Simulation summary

LDA run on Ga3AlAsSb3 [Pmm2], -2.4% biaxial strain in the (100) plane finished: calculated minimum direct band gap = 0.286 eV
B3LYP run on HgNa2O2 [I4/mmm, #139], -1% [100] uniaxial strain finished: calculated minimum direct band gap = 3.413 eV
evGW@r2SCAN run on Ga4NP2As [P-4m2, #115] finished: calculated minimum direct band gap = 1.148 eV
sX-LDA run on CsRbSe [P4/nmm] finished: calculated minimum direct band gap = 2.399 eV, reciprocal of the direction-averaged inverse hole effective mass = 1.325 mₑ
HSEsol+SOC run on TiZr2Zn3N6 [C2/m, #12] finished: calculated minimum direct band gap = 2.357 eV
r2SCAN0 run on MgHgC4N4S4 [I-4] finished: calculated minimum direct band gap = 5.008 eV
DD-r2SCANH run on Tl3VSe4 [I-43m] finished: calculated minimum direct band gap = 2.617 eV
HSE12 run on MgWO4 [C2/c] finished: calculated minimum direct band gap = 5.811 eV; vs measured: MgWO4 (P2/c): optical gap 4.17 eV (at an unstated temperature, by ultraviolet–visible spectroscopy, on a sample made by solid-state reaction)